At the r2SCAN+U level, VTcBr4Cl2 [C2] shows a cell volume per atom of 28.2 Å³/atom.
According to r2SCAN+rVV10, BaGdCl5 [#15] has a cell volume per atom of 25.6 Å³/atom.
At the DFT (r2SCAN) level, NdRhSb [P-62m] shows a cell volume per atom of 22.3 Å³/atom.
At the DFT-PBE level, BaGeOS2 [#19] shows a cell volume per atom of 26.5 Å³/atom.
According to DFT-PBEsol, Mg3Au [#194] has a cell volume per atom of 19.9 Å³/atom. Measurements on Mg3Au (P63/mmc) find a volume of 19.72 Å³/atom (diffraction).
At the r2SCAN+D4 level, cadmium hydroxide (Cd(OH)2) [#43] shows a cell volume per atom of 9.2 Å³/atom. Measurements on Cd(OH)2 (Cm) find a volume of 9.85 Å³/atom (diffraction).
At the DFT-PBE level, RhSb3 [Im-3] shows a cell volume per atom of 25.7 Å³/atom. In the lab, RhSb3 (Im-3) shows a volume of 24.59 Å³/atom (diffraction).
At the DFT (r2SCAN) level, K2CoS2 [#72] shows a cell volume per atom of 25.6 Å³/atom.
According to r2SCAN+rVV10, K2Ni3S4 [Fmmm] has a cell volume per atom of 20.2 Å³/atom. Experiment gives K2Ni3S4 (Fddd) a volume of 20.80 Å³/atom (diffraction).
According to r2SCAN+rVV10, Cs4RaU3O12 [#8] (no spin) has a cell volume per atom of 20.5 Å³/atom.
According to DFT (r2SCAN), wurtz-kesterite Li2CoSnS4 has a cell volume per atom of 21.2 Å³/atom. In experiments on Li2CoSnS4 (Pc), the volume is 21.15 Å³/atom (296 K, diffraction).
According to r2SCAN+rVV10, K2Fe4O7 [#162] has a cell volume per atom of 12.1 Å³/atom.
At the DFT (r2SCAN) level, Cs8Cu7Br16 [#71] shows a cell volume per atom of 39.1 Å³/atom.
At the DFT (r2SCAN) level, BeCrVO4 [#62] shows a cell volume per atom of 9.2 Å³/atom.
According to r2SCAN+rVV10, K3TlBr4 [Pm-3m] has a cell volume per atom of 35.2 Å³/atom.
At the DFT (r2SCAN) level, NaCuF3 [Ibam] shows a cell volume per atom of 12.0 Å³/atom.
According to r2SCAN+rVV10, BaFeON [#63] has a cell volume per atom of 15.3 Å³/atom.
At the DFT (r2SCAN) level, LuCuSi [#187] shows a cell volume per atom of 17.5 Å³/atom. In the lab, LuCuSi (P63/mmc) shows a volume of 17.33 Å³/atom (diffraction).
At the DFT (r2SCAN) level, LaY2Ni9 [#166] shows a cell volume per atom of 14.4 Å³/atom.
According to DFT-PBE, CaRh2B2 [#70] has a cell volume per atom of 14.6 Å³/atom. As measured, it has a volume of 14.29 Å³/atom (diffraction).
According to r2SCAN+D4, P2NHF4 [#15] has a cell volume per atom of 14.7 Å³/atom. In experiments on P2NHF4 (P21/c), the volume is 15.32 Å³/atom (diffraction).
At the r2SCAN+rVV10 level, RbAl3TeO8 [R-3m] shows a cell volume per atom of 15.1 Å³/atom.
At the r2SCAN+rVV10 level, Cs2MgI2Br2 [#62] shows a cell volume per atom of 42.3 Å³/atom.
According to DFT (r2SCAN), La3TiSb5 [P63/mcm] has a cell volume per atom of 28.1 Å³/atom.
According to DFT (r2SCAN), cotunnite hafnium oxide has a cell volume per atom of 9.9 Å³/atom. In the lab, HfO2 (P21/c) shows a volume of 11.53 Å³/atom (diffraction).
At the DFT (r2SCAN) level, MnFe3N4 [#121] shows a cell volume per atom of 10.9 Å³/atom.
According to DFT (r2SCAN), Lu2Si2O7 [C2/m] has a cell volume per atom of 12.5 Å³/atom. Experiment gives Lu2Si2O7 (C2/m) a volume of 12.51 Å³/atom (293 K, diffraction).
At the r2SCAN+U+rVV10 level, K2CrF4 [#14] shows a cell volume per atom of 16.2 Å³/atom.
According to DFT-PBE, CaIn2AsP [#164] has a cell volume per atom of 26.4 Å³/atom.
At the r2SCAN+rVV10 level, Ba3Al3C16 [#191] shows a cell volume per atom of 15.4 Å³/atom.
At the DFT (r2SCAN) level, La4Mn3O12 [#148] shows a cell volume per atom of 11.9 Å³/atom.
At the r2SCAN+rVV10 level, SrMnP [#129] shows a cell volume per atom of 24.3 Å³/atom.